DFT results

At the r²SCAN+rVV10 level, MgTi<sub>4</sub>N<sub>5</sub> (No. 71) shows a formation energy of -1.9 eV/atom.
According to optB88-vdW, the Sc<sub>2</sub>In<sub>2</sub>GaN<sub>5</sub> (010) surface (No. 71) (4.6 Å film) has an ionization energy of 4.5 eV.
At the TM level, 6H-BaRuO3 (P63/mmc) shows a density of states within about 0.4 eV of the Fermi level of 0.665 states/eV per atom.
At the PBEsol level, a fluorine-on-oxygen substitution (next to 1 Ru) in Ba<sub>3</sub>CaRu<sub>2</sub>O<sub>9</sub> (No. 194) (1 in 18) (remark: not the ground state) shows a substitution energy of -1.4 eV.
According to PBEsol, a neutral Ga vacancy (site 3 of 3) in Hf4PtGa3 (Pmm2) (32-atom cell) has a density of states within about 0.4 eV of the Fermi level of 0.661 states/eV per atom.
According to DD-RSH-CAM, K substituting for Rb (4-fold site) in Rb2PdO2 (Cmc21) (1 in 12) has a calculated widest gap near the Fermi level of 4.999 eV and a calculated gap between filled and empty levels of 4.999 eV.
At the r2SCAN level, Pb substituting for Ag (next to 10 Ag and 2 Sn) in Ag8Sn (I4/mmm) (1 in 24) shows a density of states within about 0.4 eV of the Fermi level of 0.263 states/eV per atom.
According to WC, Li substituting for Al in hcp Al (P63/mmc) (2.78% Li) (remark: doubtful) has a density of states within about 0.4 eV of the Fermi level of 0.375 states/eV per atom.
According to HSE06, a tungsten-on-zirconium substitution in ZrNbSi<sub>2</sub>As<sub>2</sub> (No. 99) (1 in 4) has a density of states within about 0.4 eV of the Fermi level of 0.218 states/eV per atom.
According to PET-OMat-S (machine-learned potential), a neutral cobalt-on-silicon antisite defect in CoNi<sub>3</sub>Si<sub>8</sub> (No. 69) (24-atom cell, from the pure elements) has a formation energy of 0.5 eV.
According to r²SCAN+SOC, a bismuth-on-tin substitution (site 1 of 3) in Sr<sub>2</sub>Cu<sub>3</sub>ZnSn<sub>4</sub> (No. 21) (1 in 12) (remark: doubtful: it includes the strain energy of another functional's geometry) has a substitution energy of 0.4 eV.
According to mBEEF, the YMoN<sub>3</sub> (100) surface (No. 40) (11.2 Å film) has an ionization energy of 4.7 eV.
At the PBEsol level, ScIn<sub>2</sub>AlN<sub>4</sub> (No. 6) (remark: doubtful) shows a mean electronic relative permittivity of 6.662 and a long-wavelength refractive index (mean over directions) of 2.581.
At the GW (G0W0@r²SCAN) level, an arsenic-on-oxygen substitution (site 1 of 4) in La<sub>2</sub>TaNbO<sub>8</sub> (No. 5) (1 in 16) (remark: doubtful) shows a calculated widest gap near the Fermi level of 1.747 eV.
According to DD-RSH-CAM, Na<sub>2</sub>AgSbBr<sub>6</sub> (No. 146) has a calculated widest gap near the Fermi level of 3.688 eV and a calculated gap between filled and empty levels of 3.688 eV.
At the r2SCAN level, HfZr<sub>3</sub>Zn<sub>2</sub>In<sub>5</sub> (No. 6) shows a density of 8.425 g/cm³, a mean distance to the nearest neighbour of 2.804 Å, a lattice constant a of 7.503 Å, a lattice constant b of 3.197 Å, a lattice constant c of 9.541 Å and a β of the conventional cell of 94.74 °.
At the r2SCAN level, a titanium-on-scandium substitution (12-fold site) in Sc<sub>6</sub>ZnTe<sub>2</sub> (No. 189) (1 in 18) shows a lattice constant a of 7.708 Å, a lattice constant c of 3.854 Å, a mean distance from the doped site to its 12 nearest neighbours of 3.098 Å and a change in volume per atom of -1.120 %.
According to r²SCAN+rVV10, a neutral manganese-on-rhodium antisite defect in ZrMnRh<sub>2</sub> (No. 225) (32-atom cell, from the pure elements) has a formation energy of 1.9 eV.
At the r2SCAN level, a neutral iron-on-platinum antisite defect (next to 4 Fe, 4 Ni and 4 Pt) in FePt<sub>4</sub>Ni<sub>3</sub> (No. 99) (32-atom cell, from the pure elements) shows a formation energy of -0.1 eV.
At the rVV10 level, titanium diselenide (TiSe<sub>2</sub>) (No. 166) shows a calculated band gap of 0.0 eV. When TiSe2 (1T, normal state (1x1x1), P-3m1) is measured, the band gap is 0.08 eV (300 K, ARPES).
According to HSE06, the (11-20) surface of In2Ga3PSb4 (R3m) (8.7 Å film) has a calculated band gap of 1.4 eV.
At the BEEF-vdW level, an iron-on-aluminum substitution (11-fold site) in Cu<sub>2</sub>Al<sub>3</sub> (No. 164) (1 in 18) (remark: doubtful) shows a substitution energy of 0.1 eV.
According to HSE06, Ba<sub>4</sub>Zn<sub>6</sub>TlGaSn<sub>8</sub> (No. 121) has a density of states within about 0.4 eV of the Fermi level of 0.223 states/eV per atom and an energy of mixing from Ba2Zn3GaSn4 and Ba2Zn3TlSn4 in the P-4m2 structure of -2.427 meV/atom.
At the r2SCAN level, ordered Ba<sub>0.5</sub>Ca<sub>0.5</sub>As (No. 187) (remark: doubtful: the gap is so narrow that the bands may be inverted) shows a mean electron effective mass of 0.23 m_e.